r2SCAN predicts that Zn7S4Se3 [#160] (+1.6% biaxial strain in the (0001) plane) has a directionally averaged hole effective mass (harmonic mean) of 0.424 m0, an energy relative to the unstrained structure of 4.677 meV atom⁻¹ and a mean in-plane stress σ_∥ (positive = tensile) of 2.322 GPa.
SCAN gives cubic AlAs a volume per atom of 22.8 Å3/atom. Measurements on it find a volume of 22.67 Å³/atom (diffraction).
PBEsol gives AuAg2In2 [#41] (at 4 GPa) (remark: doubtful) an electronic DOS in a window of about ±0.2 eV centered on the Fermi energy of 0.371 states/eV per atom.
SevenNet-l3i5 (machine-learned potential) predicts that perovskite-type Mn4C [#221] has a volume per atom of 10.7 Å3/atom.
HSE06 gives a sheet of Zr2Sn2Te3Se5 (remark: doubtful: this k-mesh is coarse for a metal) an E_vac − E_F of 5.42 eV.
MACE-MPA-0+D3(BJ) (machine-learned potential) gives LaYS3 [#156] (+1% uniaxial strain along [11-20]) an energy relative to the unstrained structure of 0.196 meV atom⁻¹ and a tension-positive uniaxial stress of 0.264 GPa.
HSE06@PBE gives GaAl3O6 [Pm] (+0.8% biaxial strain in the (001) plane) a calculated E_g^dir of 4.972 eV. As measured, GaAl3O6 (alloy, R-3c) has a band gap of 7.88 eV (film, XPS energy-loss onset).
PBEsol0 gives HfPtSi [#216] a calculated energy band gap of 2.60 eV.
PBEsol gives K2S3 [#36] (+3% biaxial strain in the (001) plane) a lowest Γ-point phonon frequency excluding acoustic modes (imaginary reported as negative) of 60.47 cm-1, a mean clamped-ion dielectric constant of 4.254 and a long-wavelength refractive index n_∞ averaged over polarisation directions of 2.062.
r2SCAN predicts that a freestanding sheet of PdTaVS6 has a net magnetic moment μ of 0.22 μB/atom.
PBEsol predicts that rock salt ZrC has a volume per atom of 12.7 Å3/atom. Experiment gives it a volume of 12.98 Å³/atom (298 K, diffraction).
MACE-MPA-0+D3(BJ) (machine-learned potential) gives Y4As2S3 [P-6m2] a bulk modulus B of 70 GPa.